Q: What does HSE12 give for Pb<sub>3</sub>ZnSTe<sub>2</sub>Se (space group Pm)?
A: The calculated energy band gap is 1.36 eV.

Q: What does DFT (LDA) give for the (100) face of barium copper oxide (Ba<sub>2</sub>Cu<sub>3</sub>O<sub>5</sub>) (space group Cmmm) (5.9-Å-thick slab)?
A: The calculated energy band gap is 0.00 eV.

Q: What does DFT-HSE06 give for the (100) face of intermetallic CoPdNi (space group C2/m) (10.6-Å-thick slab)?
A: The calculated energy band gap is 0.00 eV.

Task: estimate the DFT (LDA) result for intermetallic Cr<sub>4</sub>Al (space group I4/m).
Answer: calculated energy band gap 0.00 eV

Q: What does DFT-HSE06 give for InAl2C (space group C2/m)?
A: The calculated energy band gap is 0.00 eV.

Task: estimate the HSEsol result for the (10-10) surface of La6RhCo2 (space group P-31m) (12.1 Å film).
Answer: calculated energy band gap 0.00 eV

Q: What does DFT-PBEsol give for a film, in (010) orientation, of intermetallic PdZn<sub>5</sub> (≈12 Å thick, Zn → Mg substitution at the outermost Zn sites)?
A: The calculated energy band gap is 0.00 eV.

Task: estimate the WC+SOC result for indium gallium phosphide (InGa<sub>3</sub>P<sub>4</sub>) (space group Pm-3m).
Answer: calculated energy band gap 0.00 eV

Task: estimate the DFT-HSE06 result for the (010) face of Al<sub>3</sub>B<sub>2</sub>P<sub>4</sub>As (space group Cm) (3.6-Å-thick slab).
Answer: calculated energy band gap 2.38 eV

Q: What does DFT-PBEsol give for the (11-20) surface of Zn5Se3Te2 (space group R3m) (6.2 Å film)?
A: The calculated energy band gap is 1.70 eV.

Q: What does DFT-HSE06 give for the (100) face of HgZn<sub>4</sub>S<sub>4</sub>Se (space group Imm2) (7.8-Å-thick slab)?
A: The calculated energy band gap is 2.49 eV.

Q: What does DFT-HSE06 give for the (11-20) face of scandium nitride (Sc<sub>2</sub>N) (space group R-3m) (4.8-Å-thick slab)?
A: The calculated energy band gap is 0.00 eV.

Task: estimate the DFT-HSE06 result for Ba2Rh (space group P42/mnm).
Answer: calculated energy band gap 0.00 eV

Task: estimate the DFT-HSE06 result for potassium palladium fluoride (K<sub>2</sub>PdF<sub>4</sub>) (space group C2/m).
Answer: calculated energy band gap 4.29 eV

Q: What does DFT-r2SCAN give for the (10-10) surface of Y3PdZn3Si2 (space group P-62m) (11.7 Å film)?
A: The calculated energy band gap is 0.00 eV.

Q: What does HISS give for intermetallic RuNi<sub>4</sub>Al<sub>5</sub> (space group C2/m)?
A: The calculated energy band gap is 0.00 eV.

Q: What does DFT-HSE06 give for RbLiSnBr<sub>3</sub>Cl<sub>3</sub> (space group P1)?
A: The calculated energy band gap is 3.57 eV.

Q: What does DFT-HSE06 give for the (11-20) face of HgGa<sub>4</sub>P<sub>4</sub>Se (space group R3m) (7.8-Å-thick slab)?
A: The calculated energy band gap is 2.10 eV.

Q: What does HSEsol give for intermetallic VW<sub>3</sub> (space group Immm)?
A: The calculated energy band gap is 0.00 eV.

Q: What does MVS give for a sheet of TaSnS4 (space group P21/m) (2 layers)?
A: The calculated energy band gap is 0.00 eV.

Task: estimate the GW (G₀W₀@PBEsol) result for the (100) face of Mg<sub>3</sub>S<sub>2</sub>Se (space group Immm) (5.6-Å-thick slab).
Answer: calculated energy band gap 2.12 eV

Task: estimate the HISS result for a two-dimensional structure of bismuth indium telluride (BiInTe<sub>3</sub>) (space group P2<sub>1</sub>/m) (1 layer thick).
Answer: calculated energy band gap 1.26 eV

Task: estimate the HSEsol result for the (010) surface of Sn2Ge3S2Se3 (space group Cm) (7.9 Å film).
Answer: calculated energy band gap 1.23 eV

Q: What does DFT-HSE06 give for the (10-10) face of Ra<sub>2</sub>SrPo<sub>3</sub> (space group P-3m1) (8.7-Å-thick slab)?
A: The calculated energy band gap is 1.65 eV.

Task: estimate the B1WC result for Sc<sub>4</sub>Te<sub>5</sub>Se (space group C2).
Answer: calculated energy band gap 1.23 eV

Task: estimate the HSE12 result for intermetallic TaNbCo (space group Fmmm).
Answer: calculated energy band gap 0.00 eV

Task: estimate the DFT-HSE06 result for magnesium zinc oxide (Mg<sub>3</sub>ZnO<sub>4</sub>) (space group Pm).
Answer: calculated energy band gap 4.17 eV

Q: What does r2SCAN+rVV10 give for NbSi (space group P213)?
A: The calculated energy band gap is 0.00 eV.

Q: What does DFT-PBEsol give for strontium arsenide (SrAs<sub>3</sub>) (space group C2/m)?
A: The calculated energy band gap is 0.00 eV.

Q: What does DFT-r2SCAN give for chalcopyrite ZnSiAs<sub>2</sub>?
A: The calculated energy band gap is 1.42 eV.
In the lab, ZnSiAs2 (I-42d) shows a band gap of 1.7 eV.

Task: estimate the DFT-HSE06 result for In2SnGeGa2Te6 (space group Amm2).
Answer: calculated energy band gap 0.00 eV

Q: What does DFT-HSE06 give for the (010) face of Ag<sub>2</sub>CdGeSeTe<sub>3</sub> (space group Cm) (8.8-Å-thick slab)?
A: The calculated energy band gap is 1.36 eV.